Relaxed structures from a DFT study of Se on O's site in CeO2 (Fm-3m)

They can include metastable forms and reference structures, such as a clean host or a free molecule. Learned potentials proposed many of the starting structures, and made any amorphous part.

A periodic cell (Ce20O39Se), relaxed in r2SCAN with forces of up to 0.31 eV/Å left:
60
Lattice="-2.7188 5.4377 8.1565 8.1565 5.4377 2.7188 -8.1565 5.4377 -2.7188" pbc="T T T"
Se -6.794 6.798 -1.369
O -4.031 4.034 -1.313
Ce -2.671 2.656 -0.004
Ce 0.019 5.442 0.007
Ce -2.767 8.098 -0.005
Ce -5.291 5.268 0.139
O -1.366 6.788 1.348
O -4.121 9.477 1.336
O -1.407 9.471 1.308
O -4.014 4.007 1.406
O -1.372 4.105 1.398
O 1.358 4.182 1.357
O -4.074 6.75 1.396
O 1.36 6.802 1.356
O 4.083 6.788 1.362
O 1.358 9.418 1.355
O -6.806 6.83 1.466
Ce 2.703 5.443 2.704
Ce -5.467 8.187 2.731
Ce 0.011 8.159 2.698
Ce -2.737 10.853 2.688
Ce -2.716 5.482 2.753
Ce -0.147 2.896 2.868
O -1.358 6.84 4.044
O -1.34 9.561 4.032
O 1.311 4.128 4.121
O -1.411 4.158 4.142
O -4.079 6.822 4.074
O 1.353 6.811 4.08
O 4.048 6.762 4.076
O 6.687 6.769 4.067
O -9.559 9.498 4.066
O -4.077 9.517 4.075
O 1.402 9.494 4.087
O -6.818 9.56 4.117
O -4.078 12.217 4.076
O -1.402 12.287 4.08
Ce 2.755 8.116 5.433
Ce -2.689 8.185 5.419
Ce -0.001 10.944 5.386
Ce -2.755 13.559 5.438
Ce 0.001 5.503 5.482
Ce -5.421 10.851 5.459
O -1.349 6.83 6.681
O -1.308 9.567 6.747
O 1.408 9.594 6.729
O -4.08 6.752 6.755
O 1.399 6.849 6.79
O -4.036 9.478 6.813
O 4.077 9.519 6.794
O -6.684 12.203 6.802
O -4.048 12.198 6.793
O -1.353 12.251 6.788
O 1.361 12.277 6.825
Ce 0.14 8.328 8.001
Ce 2.719 10.92 8.122
Ce -0.011 13.597 8.169
O 4.012 9.444 9.464
O 1.366 9.539 9.468
Ce 5.286 10.706 10.731

A periodic cell (Ce20O39Se, charge +2), relaxed in r2SCAN with forces of up to 0.33 eV/Å left:
60
Lattice="-2.7188 5.4377 8.1565 8.1565 5.4377 2.7188 -8.1565 5.4377 -2.7188" pbc="T T T"
O -4.228 6.817 -1.394
O -4.03 4.03 -1.341
Se -5.583 7.599 -0.507
Ce -2.666 2.655 -0.028
Ce -0.04 5.472 -0.002
Ce -2.682 8.179 0.051
Ce -5.376 5.061 0.175
O 1.228 4.198 1.248
O -1.363 9.503 1.324
O -4.052 3.909 1.426
O -1.435 4.09 1.38
O -6.956 6.727 1.374
O -1.355 6.826 1.389
O 1.368 6.884 1.357
O -4.055 9.484 1.382
O 1.361 9.669 1.366
O -4.02 6.64 1.451
Ce 2.713 5.433 2.672
Ce -5.463 8.132 2.706
Ce -0.016 8.128 2.727
Ce -2.722 10.837 2.706
Ce -0.21 2.85 2.792
Ce -2.736 5.446 2.766
O -1.382 9.533 4.011
O -1.469 12.298 4.05
O 1.312 4.046 4.065
O -1.399 4.116 4.117
O 1.393 6.713 4.061
O 4.161 6.717 4.053
O -4.098 6.809 4.087
O 7.022 6.806 4.064
O 1.344 9.365 4.098
O -9.524 9.529 4.069
O -6.8 9.535 4.073
O -4.109 9.488 4.078
O -4.109 12.166 4.096
O -1.348 6.818 4.156
Ce -2.747 8.162 5.416
Ce -5.431 10.813 5.411
Ce -0.05 10.947 5.366
Ce 0.01 5.444 5.455
Ce 2.758 8.045 5.455
Ce -2.782 13.585 5.459
O -1.385 9.592 6.665
O 1.381 9.594 6.677
O -4.078 6.76 6.777
O 1.365 6.815 6.766
O -4.072 9.486 6.785
O 4.061 9.48 6.825
O -4.195 12.216 6.814
O -1.416 12.272 6.789
O 1.334 12.283 6.782
O -1.362 6.843 6.959
Ce 0.043 8.38 7.831
Ce 2.706 10.899 8.13
Ce -0.01 13.593 8.138
O 1.413 9.607 9.4
O 4.082 9.489 9.543
O 1.347 12.25 9.508
Ce 5.399 10.802 10.795

A periodic cell (Ce20O39Se, charge +4), relaxed in r2SCAN with forces of up to 0.16 eV/Å left:
60
Lattice="-2.7188 5.4377 8.1565 8.1565 5.4377 2.7188 -8.1565 5.4377 -2.7188" pbc="T T T"
O -4.629 6.759 -1.217
Se -5.613 7.861 -0.155
Ce -2.64 2.626 -0.053
Ce -0.057 5.485 -0.018
Ce -5.308 4.947 0.116
Ce -2.679 8.171 0.109
O -6.677 6.747 0.821
O 1.207 4.25 1.195
O -1.471 4.127 1.333
O -1.33 9.506 1.334
O 1.388 9.632 1.343
O -4.039 3.881 1.438
O 3.996 3.992 1.359
O -1.341 6.837 1.407
O 1.393 6.915 1.38
O -4.014 6.626 1.451
O -3.986 9.541 1.461
Ce -0.257 2.922 2.694
Ce 2.715 5.536 2.691
Ce -0.021 8.141 2.738
Ce -2.682 10.867 2.704
Ce -2.757 5.467 2.773
Ce -5.36 8.19 2.776
O 1.338 4.004 4.011
O 4.148 6.742 4.018
O 7.009 6.822 4.033
O -9.529 9.504 4.047
O -1.357 9.548 4.025
O -1.416 4.138 4.1
O 1.389 6.733 4.111
O -4.11 6.816 4.116
O 1.354 9.428 4.127
O -6.782 9.533 4.052
O -4.083 9.507 4.111
O -4.055 12.185 4.085
O -1.332 12.302 4.068
O -1.342 6.822 4.174
Ce -2.734 8.152 5.436
Ce -5.406 10.803 5.405
Ce -0.059 10.9 5.371
Ce -2.773 13.581 5.446
Ce 0.007 5.445 5.467
Ce 2.75 8.059 5.5
O 1.321 12.262 6.598
O -1.361 9.578 6.652
O -4.086 6.723 6.767
O -6.726 9.423 6.774
O -4.057 9.474 6.787
O 4.035 9.487 6.842
O 1.34 9.571 6.751
O -4.279 12.214 6.813
O -1.427 12.246 6.777
O 1.374 6.819 6.87
O -1.374 6.822 6.976
Ce -0.027 8.342 7.902
Ce 2.7 10.859 8.126
Ce -0.016 13.571 8.08
Ce -2.773 16.208 8.07
O 1.352 12.181 9.421
O 4.04 9.474 9.538

A periodic cell (Ce20O39Se, charge +1, atomic moments summing to 0.8 μB), relaxed in r2SCAN:
60
Lattice="-2.7188 5.4377 8.1565 8.1565 5.4377 2.7188 -8.1565 5.4377 -2.7188" pbc="T T T"
Se -6.797 6.806 -1.36
O -4.018 4.02 -1.327
Ce -2.671 2.643 -0.01
Ce 0.022 5.446 0.01
Ce -2.767 8.081 0.003
Ce -5.253 5.223 0.116
O -6.811 6.82 1.237
O -4.13 9.469 1.339
O -1.419 9.459 1.32
O -4.005 3.995 1.404
O -1.378 4.109 1.391
O 1.359 4.177 1.355
O -4.081 6.736 1.396
O -1.362 6.789 1.395
O 1.359 6.803 1.357
O 1.36 9.423 1.356
Ce 2.696 5.446 2.702
Ce -5.459 8.191 2.7
Ce 0.017 8.151 2.718
Ce -2.741 10.861 2.692
Ce -2.724 5.495 2.768
Ce -0.181 2.942 2.855
O -1.342 9.57 4.034
O 1.294 4.128 4.134
O -1.417 4.174 4.147
O -4.078 6.839 4.074
O 1.35 6.803 4.084
O 4.047 6.754 4.057
O 6.697 6.762 4.061
O -9.566 9.493 4.068
O -4.079 9.518 4.075
O 1.409 9.493 4.083
O -6.816 9.57 4.115
O -4.079 12.219 4.075
O -1.397 12.304 4.077
O -1.357 6.851 4.154
Ce 2.755 8.117 5.429
Ce -2.698 8.19 5.45
Ce -0.004 10.937 5.352
Ce -2.756 13.555 5.44
Ce 0.004 5.499 5.516
Ce -5.416 10.861 5.458
O -1.294 9.565 6.734
O 1.415 9.611 6.721
O 1.358 12.289 6.713
O -4.077 6.736 6.755
O 1.395 6.866 6.792
O -4.026 9.47 6.811
O 4.077 9.531 6.794
O -6.697 12.197 6.807
O -4.047 12.192 6.812
O -1.349 12.24 6.785
O -1.348 6.821 6.909
Ce 0.179 8.378 8.014
Ce -2.902 16.1 8.034
Ce 2.723 10.933 8.1
Ce -0.017 13.589 8.15
O 4.005 9.434 9.466
O 1.377 9.545 9.478
O 1.361 12.225 9.473

A periodic cell (Ce20O39Se, charge +3, atomic moments summing to 0.9 μB), relaxed in r2SCAN with forces of up to 0.24 eV/Å left:
60
Lattice="-2.7188 5.4377 8.1565 8.1565 5.4377 2.7188 -8.1565 5.4377 -2.7188" pbc="T T T"
O -4.029 4.045 -1.342
O -4.288 6.839 -1.319
Se -5.574 7.732 -0.384
Ce -2.656 2.659 -0.031
Ce -0.034 5.472 -0.003
Ce -5.383 5.071 0.145
Ce -2.663 8.184 0.067
O 1.266 4.136 1.266
O -6.878 6.729 1.292
O -1.343 9.505 1.328
O -4.054 3.943 1.408
O -1.425 4.107 1.374
O -4.047 6.664 1.418
O -1.355 6.827 1.393
O 1.364 6.859 1.359
O -4.031 9.523 1.413
O 1.37 9.66 1.358
Ce 2.729 5.477 2.69
Ce -0.013 8.133 2.734
Ce -5.443 8.159 2.737
Ce -2.709 10.849 2.705
Ce -0.223 2.849 2.775
Ce -2.744 5.462 2.762
O -1.368 9.54 4.021
O 1.314 4.044 4.059
O -1.407 4.12 4.105
O 1.397 6.729 4.079
O -4.098 6.815 4.083
O 4.159 6.75 4.051
O 7.015 6.809 4.057
O 1.355 9.392 4.096
O -9.531 9.521 4.063
O -6.795 9.539 4.078
O -4.096 9.498 4.096
O -4.091 12.179 4.094
O -1.43 12.295 4.064
O -1.345 6.819 4.151
Ce -2.738 8.161 5.42
Ce -5.413 10.818 5.413
Ce -0.042 10.942 5.367
Ce 0.011 5.44 5.454
Ce 2.766 8.063 5.459
Ce -2.779 13.587 5.456
O -1.371 9.591 6.679
O 1.369 9.585 6.689
O 1.327 12.279 6.75
O -4.079 6.757 6.767
O 1.373 6.821 6.8
O -4.06 9.49 6.793
O 4.056 9.491 6.82
O -4.194 12.218 6.818
O -1.414 12.264 6.792
O -1.359 6.834 6.957
Ce 0.033 8.354 7.832
Ce 2.701 10.891 8.127
Ce -0.016 13.593 8.127
O 1.372 9.561 9.416
O 4.067 9.491 9.537
O 1.352 12.248 9.491
Ce 5.385 10.798 10.785

A periodic cell (Ce20O39Se, charge +6), relaxed in r2SCAN with forces of up to 0.16 eV/Å left:
60
Lattice="-2.7188 5.4377 8.1565 8.1565 5.4377 2.7188 -8.1565 5.4377 -2.7188" pbc="T T T"
O -4.88 6.845 -1.285
Ce -2.622 2.667 -0.063
Se -5.628 7.962 -0.144
Ce -5.331 4.968 0.08
Ce -2.636 8.258 0.104
O -6.771 6.823 0.547
O -1.343 4.189 1.336
O -4.154 6.74 1.345
O 1.394 9.458 1.346
O 1.425 3.284 1.431
O -3.972 3.958 1.42
O 1.352 6.602 1.361
O -1.386 6.875 1.38
O -1.313 9.539 1.369
O -4.014 9.574 1.445
Ce -2.784 5.531 2.741
Ce -0.002 8.112 2.75
Ce -2.677 10.863 2.73
Ce -0.434 2.867 2.813
Ce 2.8 5.572 2.765
Ce -5.39 8.234 2.837
O 4.164 6.782 4.042
O 1.279 4.025 4.05
O -1.512 4.173 4.143
O -4.102 6.84 4.09
O -1.337 6.821 4.11
O 1.427 6.78 4.097
O 6.921 6.817 4.061
O -9.519 9.511 4.082
O -6.78 9.521 4.075
O -4.07 9.517 4.106
O -1.346 9.525 4.089
O 1.361 9.483 4.101
O -4.036 12.212 4.089
O -1.365 12.263 4.139
Ce 0.004 5.421 5.436
Ce -2.707 8.145 5.44
Ce -5.387 10.811 5.385
Ce -0.077 10.882 5.412
Ce 2.817 8.099 5.465
Ce -2.809 13.619 5.488
O 1.294 12.27 6.597
O 1.396 9.591 6.687
O -4.049 6.765 6.779
O 1.437 6.785 6.812
O -6.712 9.485 6.77
O -4.035 9.51 6.775
O 4.027 9.527 6.842
O -1.352 9.598 6.793
O -4.303 12.247 6.824
O -1.48 12.261 6.81
O -1.331 6.798 6.867
Ce 0.107 8.265 7.756
Ce 2.705 10.883 8.134
Ce -2.827 10.959 8.1
Ce -0.026 13.553 8.091
Ce -2.732 16.254 8.099
O 1.331 9.487 9.472
O 1.37 12.241 9.457
O 4.072 9.534 9.569

A periodic cell (Ce20O39Se, charge +5, atomic moments summing to 0.9 μB), relaxed in r2SCAN with forces of up to 0.11 eV/Å left:
60
Lattice="-2.7188 5.4377 8.1565 8.1565 5.4377 2.7188 -8.1565 5.4377 -2.7188" pbc="T T T"
O -4.788 6.775 -1.256
Ce -2.626 2.635 -0.051
Se -5.551 7.858 -0.082
Ce -0.043 5.467 -0.006
Ce -5.332 4.905 0.091
Ce -2.599 8.226 0.098
O -6.728 6.76 0.655
O 1.235 4.029 1.225
O -1.461 4.174 1.338
O -1.315 9.539 1.343
O 1.386 9.534 1.334
O -4.028 3.909 1.445
O 4.057 4.004 1.357
O -4.107 6.687 1.364
O 1.375 6.792 1.38
O -1.361 6.852 1.408
O -4.007 9.537 1.44
Ce -0.297 2.938 2.717
Ce 2.739 5.528 2.723
Ce -0.016 8.122 2.748
Ce -2.675 10.886 2.712
Ce -2.777 5.496 2.758
Ce -5.379 8.245 2.854
O 4.154 6.75 4.029
O 6.992 6.834 4.035
O -1.359 9.549 4.032
O 1.329 4.004 4.065
O -1.448 4.17 4.1
O 1.405 6.744 4.117
O -4.1 6.836 4.095
O 1.344 9.435 4.125
O -9.505 9.511 4.051
O -4.072 9.531 4.121
O -6.773 9.551 4.092
O -4.042 12.204 4.092
O -1.328 12.31 4.081
O -1.34 6.829 4.158
Ce -2.716 8.154 5.442
Ce -5.388 10.826 5.421
Ce -0.068 10.905 5.373
Ce 0.015 5.444 5.465
Ce 2.767 8.076 5.508
Ce -2.764 13.598 5.453
O 1.311 12.281 6.592
O -1.353 9.598 6.67
O 1.354 9.598 6.737
O -4.071 6.74 6.765
O -6.71 9.433 6.781
O -4.034 9.488 6.797
O 4.037 9.516 6.845
O -4.269 12.226 6.831
O -1.439 12.25 6.794
O -1.351 6.826 6.943
O 1.397 6.827 6.873
Ce 0.01 8.349 7.876
Ce 2.709 10.871 8.133
Ce -0.022 13.554 8.089
O 1.354 12.191 9.439
O 4.083 9.503 9.544
Ce 5.419 10.803 10.79

A periodic cell (Ce20O39Se, charge +3, atomic moments summing to 0.9 μB), relaxed in r2SCAN with forces of up to 0.16 eV/Å left:
60
Lattice="-2.7188 5.4377 8.1565 8.1565 5.4377 2.7188 -8.1565 5.4377 -2.7188" pbc="T T T"
O -4.07 4.043 -1.268
O -4.259 6.76 -1.331
Ce -2.696 2.701 0.007
Ce -0.059 5.473 0.031
Ce -0.254 10.691 -0.018
Ce -2.792 8.113 0.06
Ce -5.406 5.245 0.266
O -6.824 6.776 1.161
O 1.342 3.986 1.356
O -1.381 4.087 1.394
O 4.103 4.169 1.386
O -4.095 6.735 1.411
O -1.382 6.79 1.419
O 1.351 6.752 1.374
O -4.131 9.485 1.378
O -1.476 9.457 1.368
O -4.053 4.016 1.454
O 1.248 9.47 1.478
Ce -5.453 8.181 2.719
Ce -0.083 2.812 2.787
Ce -2.706 5.451 2.792
Ce 2.724 5.469 2.761
Ce -0.01 8.124 2.768
Ce -2.728 10.865 2.751
O -1.347 4.11 4.116
O 1.323 4.086 4.09
O -4.069 6.84 4.098
O 1.39 6.762 4.099
O 4.159 6.764 4.088
O 6.984 6.763 4.097
O -9.583 9.49 4.103
O -6.745 9.53 4.056
O -4.059 9.514 4.107
O -1.362 9.55 4.066
O -4.069 12.194 4.124
O -1.391 12.291 4.093
O -1.344 6.817 4.198
O 1.354 9.467 4.175
Ce 0.043 5.424 5.436
Ce -2.732 8.196 5.441
Ce -5.402 10.83 5.442
Ce -0.042 10.971 5.379
Ce 2.76 8.117 5.498
Ce -2.75 13.589 5.477
Se -8.407 11.478 5.698
O -1.37 9.614 6.739
O 1.323 12.316 6.732
O -4.075 6.77 6.803
O 1.416 6.963 6.785
O -4.073 9.496 6.808
O 1.414 9.708 6.767
O -4.184 12.205 6.848
O -1.408 12.257 6.824
O 4.102 9.531 6.855
O -1.355 6.771 6.987
Ce 0.101 8.63 8.053
Ce 2.75 10.974 8.141
Ce -0.026 13.589 8.177
O 3.996 9.459 9.541
O 1.35 12.266 9.497

A periodic cell (Ce20O39Se, charge +2), relaxed in r2SCAN with forces of up to 0.17 eV/Å left:
60
Lattice="-2.7188 5.4377 8.1565 8.1565 5.4377 2.7188 -8.1565 5.4377 -2.7188" pbc="T T T"
Se -6.82 6.775 -1.181
Ce -2.668 2.596 -0.049
Ce -2.77 8.069 -0.008
Ce -5.173 5.111 0.052
O -6.834 6.767 0.664
O -1.421 4.151 1.341
O 1.326 4.162 1.344
O 1.344 6.787 1.341
O 1.391 9.393 1.329
O -4.127 9.461 1.329
O -1.411 9.465 1.315
O -3.99 3.941 1.394
O -4.139 6.713 1.388
O -1.389 6.803 1.41
Ce 2.678 5.427 2.681
Ce 0.018 8.138 2.71
Ce -5.418 8.233 2.702
Ce -2.736 10.867 2.673
Ce -0.277 3.026 2.8
Ce -2.77 5.524 2.764
O 4.037 6.723 4.009
O -9.562 9.464 4.047
O -1.346 9.567 4.021
O 1.264 4.074 4.136
O -1.467 4.213 4.134
O 1.335 6.772 4.066
O 6.689 6.788 4.058
O -4.095 6.853 4.076
O -4.073 9.515 4.054
O 1.419 9.492 4.077
O -6.805 9.555 4.1
O -4.068 12.216 4.051
O -1.369 12.321 4.083
O -1.36 6.857 4.21
Ce -0.05 10.866 5.342
Ce 2.738 8.099 5.418
Ce -5.404 10.85 5.433
Ce -2.766 13.548 5.432
Ce -0.002 5.483 5.528
Ce -2.707 8.17 5.463
O 1.347 12.266 6.511
O -4.079 6.704 6.738
O -1.296 9.525 6.713
O 1.379 9.581 6.731
O 1.389 6.843 6.776
O -6.702 9.385 6.776
O -4.018 9.449 6.788
O 4.045 9.533 6.778
O -6.697 12.144 6.795
O -4.054 12.179 6.804
O -1.353 12.193 6.774
O -1.347 6.776 7.11
Ce 0.16 8.327 8.038
Ce -2.891 16.088 8.035
Ce -2.709 10.88 8.146
Ce 2.714 10.892 8.073
Ce -0.025 13.549 8.098
O 1.344 12.178 9.384
O 3.999 9.419 9.457
O 1.362 9.5 9.486

A periodic cell (Ce20O39Se, charge +2), relaxed in r2SCAN with forces of up to 0.43 eV/Å left:
60
Lattice="-2.7188 5.4377 8.1565 8.1565 5.4377 2.7188 -8.1565 5.4377 -2.7188" pbc="T T T"
Se -6.741 6.804 -1.357
O -3.997 4.066 -1.276
O -4.738 6.81 -1.341
Ce -2.612 2.684 -0.023
Ce -0.029 5.466 0.016
Ce -2.809 8.139 0.033
Ce -5.351 5.162 0.237
O -0.798 1.376 1.33
O 1.357 4.202 1.342
O -1.365 6.822 1.34
O -4.116 9.457 1.347
O -1.434 9.501 1.277
O -4.009 3.955 1.43
O -1.378 4.113 1.404
O -4.061 6.714 1.368
O 1.361 6.793 1.359
O 4.086 6.817 1.375
O 1.364 9.414 1.366
O -6.809 6.823 1.466
Ce -2.709 5.479 2.746
Ce 2.743 5.454 2.69
Ce 0.016 8.142 2.688
Ce -5.465 8.156 2.734
Ce -2.685 10.821 2.718
Ce -0.071 2.969 2.912
O -1.32 6.843 4.039
O -9.515 9.483 4.043
O -1.349 9.563 4.013
O 1.35 4.152 4.145
O 4.301 6.732 4.07
O -4.08 6.803 4.07
O 1.455 6.802 4.086
O -4.078 9.505 4.069
O 1.355 9.455 4.12
O -6.804 9.562 4.13
O -4.073 12.165 4.077
O -1.408 12.317 4.053
O -1.406 4.175 4.151
Ce -2.693 8.164 5.403
Ce -5.45 10.802 5.419
Ce -0.026 10.972 5.386
Ce -2.788 13.543 5.424
Ce 0.022 5.523 5.481
Ce 2.79 8.088 5.46
O -1.344 6.848 6.679
O -1.359 9.614 6.705
O 1.413 9.627 6.705
O -4.09 6.723 6.767
O 1.41 6.875 6.83
O -4.038 9.459 6.799
O 4.081 9.489 6.802
O -4.333 12.18 6.801
O -1.462 12.261 6.789
O 1.317 12.289 6.829
Ce 0.068 8.447 7.914
Ce -2.801 16.082 7.953
Ce 2.707 10.917 8.123
Ce -0.017 13.583 8.184
O 4.02 9.416 9.461
O 1.38 9.535 9.459

A periodic cell (Ce20O39Se, charge +2), relaxed in r2SCAN with forces of up to 0.26 eV/Å left:
60
Lattice="-2.7188 5.4377 8.1565 8.1565 5.4377 2.7188 -8.1565 5.4377 -2.7188" pbc="T T T"
Se -6.801 6.797 -1.309
Ce -2.667 2.622 -0.024
Ce 0.024 5.458 0.011
Ce -2.766 8.074 0.014
Ce -5.201 5.16 0.075
O -6.825 6.786 0.698
O -1.429 9.449 1.344
O -4.129 9.476 1.347
O -3.991 3.97 1.409
O -1.402 4.141 1.355
O 1.35 4.188 1.358
O -4.117 6.728 1.405
O 1.357 6.805 1.358
O 1.371 9.399 1.354
O -1.373 6.797 1.453
Ce 2.69 5.452 2.702
Ce 0.022 8.143 2.739
Ce -5.422 8.236 2.7
Ce -2.74 10.88 2.693
Ce -0.236 3.001 2.811
Ce -2.75 5.516 2.784
O 4.04 6.75 4.036
O -1.348 9.581 4.034
O -1.435 4.212 4.141
O 1.341 6.782 4.083
O 6.692 6.775 4.07
O -4.081 6.875 4.08
O -9.561 9.484 4.055
O -4.073 9.534 4.077
O 1.414 9.496 4.096
O -6.804 9.578 4.118
O -4.073 12.236 4.074
O -1.374 12.325 4.094
O 1.275 4.098 4.159
O -1.354 6.866 4.302
Ce -0.032 10.899 5.34
Ce 2.748 8.123 5.431
Ce -2.752 13.563 5.443
Ce 0.021 5.477 5.545
Ce -2.722 8.219 5.468
Ce -5.405 10.875 5.456
O 1.354 12.295 6.542
O -4.054 6.726 6.747
O -1.281 9.541 6.716
O 1.413 9.628 6.737
O 1.386 6.875 6.781
O -6.71 9.426 6.801
O -4.021 9.474 6.806
O 4.071 9.552 6.795
O -6.687 12.19 6.803
O -4.04 12.193 6.831
O -1.342 12.215 6.787
O -1.335 6.786 7.358
Ce 0.203 8.396 8.062
Ce 2.737 10.933 8.088
Ce -0.02 13.572 8.124
Ce -2.923 16.063 8.065
O 1.364 12.217 9.409
O 3.997 9.418 9.464
O 1.387 9.554 9.513

A periodic cell (Ce39O77Se), relaxed in r2SCAN:
117
Lattice="-8.1565 5.4377 8.1565 -8.1565 -8.1565 5.4377 8.1565 5.4377 8.1565" pbc="T T T"
O -1.399 -1.391 1.31
Ce -2.726 0.026 2.708
O -4.002 -4.001 4.007
O -4.057 -1.322 4.065
O -1.321 -1.318 4.052
O -4.093 1.384 4.092
O -1.402 1.419 4.121
O 1.354 1.361 4.195
Ce -5.269 -5.272 5.275
Ce -2.668 -2.662 5.421
Ce -5.43 0.008 5.437
Ce 0.016 0.026 5.445
Ce 2.696 2.706 5.439
Ce -2.771 2.737 5.495
O -4.038 -4.036 6.738
Se -6.796 -6.795 6.796
O -6.797 -3.96 6.797
O -6.789 -1.317 6.793
O -4.064 -1.337 6.783
O -1.352 -1.34 6.782
O -6.798 1.366 6.792
O -4.088 1.377 6.817
O -1.374 1.373 6.819
O 1.35 1.363 6.839
O -6.854 4.052 6.766
O -4.119 4.106 6.838
O -1.383 4.093 6.835
O 1.334 4.083 6.808
O 4.041 4.064 6.773
Ce -5.456 -2.712 8.13
Ce -8.14 0 8.157
Ce -2.72 0 8.157
Ce -5.457 2.713 8.182
Ce -0.01 2.721 8.163
Ce -2.713 5.45 8.182
Ce -8.325 -5.278 8.321
O -4.116 -4.105 9.473
O -6.853 -4.049 9.547
O -6.797 -1.364 9.521
O -4.088 -1.376 9.499
O -1.375 -1.374 9.493
O -9.513 -1.338 9.519
O -6.789 1.318 9.521
O -4.065 1.337 9.53
O -1.351 1.342 9.533
O -9.509 1.357 9.501
O 1.359 1.366 9.521
O -6.799 3.962 9.516
O -1.348 4.066 9.539
O 1.357 4.084 9.511
O 4.062 4.086 9.495
O -9.591 -4.009 9.592
O -4.042 4.036 9.575
Ce -2.771 -2.736 10.82
Ce -10.828 0.01 10.839
Ce 2.717 2.764 10.837
Ce -8.156 -2.681 10.919
Ce -5.43 -0.007 10.876
Ce 0.017 -0.025 10.869
Ce -8.135 2.717 10.864
Ce -2.668 2.663 10.893
Ce 0.007 5.43 10.873
Ce -5.27 5.274 11.036
O -6.796 -1.354 12.24
O -4.09 -1.383 12.222
O -1.399 -1.418 12.193
O -12.196 -1.307 12.204
O -9.5 -1.338 12.24
O -6.773 1.349 12.24
O -4.058 1.323 12.249
O -9.481 1.384 12.222
O 1.413 1.394 12.206
O -1.325 4.055 12.249
O 1.383 4.091 12.23
O -1.347 6.777 12.228
O 1.358 6.794 12.231
O -1.322 1.318 12.262
O -6.743 4.048 12.265
O -4.003 4.002 12.304
O -4.042 6.746 12.266
Ce -5.446 -2.715 13.586
Ce -8.149 0.009 13.598
Ce -2.726 -0.024 13.606
Ce -5.439 2.676 13.633
Ce 0.021 2.721 13.607
Ce -2.673 5.428 13.63
Ce 0 8.119 13.551
O -9.503 1.374 14.93
O -6.797 4.073 14.948
O -1.435 9.447 14.879
O -12.116 -1.361 14.956
O -9.474 -1.358 14.954
O -6.797 -1.359 14.953
O -4.121 -1.358 14.955
O -1.477 -1.362 14.951
O -6.799 1.355 14.959
O -4.093 1.354 14.974
O -1.399 1.388 15.006
O -4.082 4.076 14.976
O -1.354 4.079 14.969
O -4.083 6.782 14.955
O -1.357 6.776 14.951
Ce -0.171 10.715 16.153
Ce -10.869 -0.011 16.288
Ce -5.447 -0.003 16.321
Ce -8.165 2.718 16.306
Ce -2.765 2.754 16.323
Ce -5.455 5.438 16.314
Ce -2.766 8.121 16.304
O -9.538 1.346 17.637
O -6.808 4.074 17.63
O -6.821 1.355 17.663
O -4.114 1.373 17.696
O -4.084 4.093 17.671
O -4.081 6.8 17.651
Ce -5.46 2.732 19.03
O -6.793 4.083 20.272

A periodic cell (Ce39O77Se, charge +2), relaxed in r2SCAN:
117
Lattice="-8.1565 5.4377 8.1565 -8.1565 -8.1565 5.4377 8.1565 5.4377 8.1565" pbc="T T T"
O -1.38 -1.389 1.33
Ce -2.72 -0.014 2.717
O -4.036 -4.003 3.943
O -4.066 -1.33 4.046
O -1.345 -1.345 4.049
O 1.213 1.27 4.129
O -4.107 1.359 4.08
O -1.455 1.4 4.079
Ce -5.379 -5.239 5.106
Ce -2.692 -2.686 5.423
Ce -5.44 -0.004 5.421
Ce 2.715 2.674 5.427
Ce -0.018 -0.008 5.466
Ce -2.768 2.706 5.468
O -6.932 -4.008 6.689
O -4.015 -3.981 6.662
O -9.309 -6.808 6.795
O -1.363 -1.366 6.794
O -6.787 -1.345 6.784
O -4.082 -1.329 6.783
O 1.366 1.347 6.783
O -6.788 1.361 6.805
O -4.094 1.381 6.811
O -1.374 1.353 6.8
O 4.058 4.044 6.766
O -6.812 4.065 6.807
O -4.093 4.096 6.839
O -1.378 4.077 6.801
O 1.358 4.052 6.755
Se -5.558 -5.99 7.653
Ce -5.443 -2.721 8.109
Ce -8.14 -0.007 8.146
Ce 0.002 2.703 8.131
Ce -2.684 5.394 8.128
Ce -8.367 -5.34 8.246
Ce -2.734 -0.017 8.152
Ce -5.438 2.702 8.165
O -9.563 -4.056 9.547
O -6.837 -4.091 9.479
O -4.046 -4.092 9.504
O -9.507 -1.36 9.509
O -6.79 -1.362 9.497
O -4.093 -1.391 9.49
O -1.368 -1.369 9.506
O -9.503 1.344 9.51
O -4.078 1.325 9.52
O -1.356 1.332 9.522
O -6.795 1.406 9.525
O 1.347 1.355 9.46
O -1.349 4.058 9.492
O 1.356 4.082 9.469
O 4.074 4.086 9.478
O -4.043 4.011 9.565
O -6.803 4.207 9.558
Ce -10.832 -0.011 10.819
Ce 2.716 2.785 10.778
Ce -8.139 -2.711 10.879
Ce -2.748 -2.735 10.853
Ce -5.435 -0.022 10.874
Ce -0.025 -0.018 10.852
Ce -2.674 2.644 10.873
Ce -8.183 2.683 10.883
Ce -0.001 5.426 10.864
Ce -5.373 5.071 11.084
O 1.364 1.417 12.098
O -9.5 -1.384 12.233
O -6.796 -1.393 12.224
O -4.085 -1.399 12.222
O -1.381 -1.405 12.218
O -12.2 -1.325 12.185
O -6.797 1.289 12.245
O -4.065 1.271 12.25
O -1.347 1.315 12.245
O -9.498 1.35 12.231
O -1.346 4.063 12.212
O 1.367 4.1 12.201
O -1.325 6.812 12.219
O 1.356 6.794 12.232
O -6.796 3.938 12.322
O -4.036 3.906 12.318
O -3.997 6.634 12.321
Ce -5.437 -2.729 13.56
Ce -8.158 -0.022 13.591
Ce -2.72 -0.028 13.581
Ce -0.012 2.739 13.579
Ce -2.688 5.412 13.628
Ce 0.017 8.128 13.586
Ce -5.447 2.608 13.678
O -12.343 -1.352 14.933
O -9.581 -1.377 14.948
O -6.796 -1.377 14.945
O -4.008 -1.377 14.948
O -1.37 9.489 14.935
O -9.49 1.342 14.976
O -6.809 1.322 14.979
O -4.109 1.321 14.981
O -1.456 1.35 14.992
O -6.804 4.05 15.017
O -4.089 4.054 14.984
O -1.354 4.068 14.96
O -4.084 6.784 14.957
O -1.346 6.78 14.953
Ce -0.077 10.781 16.24
Ce -10.793 0.034 16.347
Ce -5.443 -0.027 16.334
Ce -8.149 2.714 16.33
Ce -2.767 2.74 16.321
Ce -5.444 5.433 16.314
Ce -2.738 8.127 16.287
O -4.076 6.794 17.624
O -9.506 1.35 17.671
O -6.792 1.355 17.688
O -4.104 1.358 17.709
O -4.085 4.071 17.672
O -6.802 4.069 17.762
Ce -5.438 2.708 19.043
O -6.804 4.099 20.56
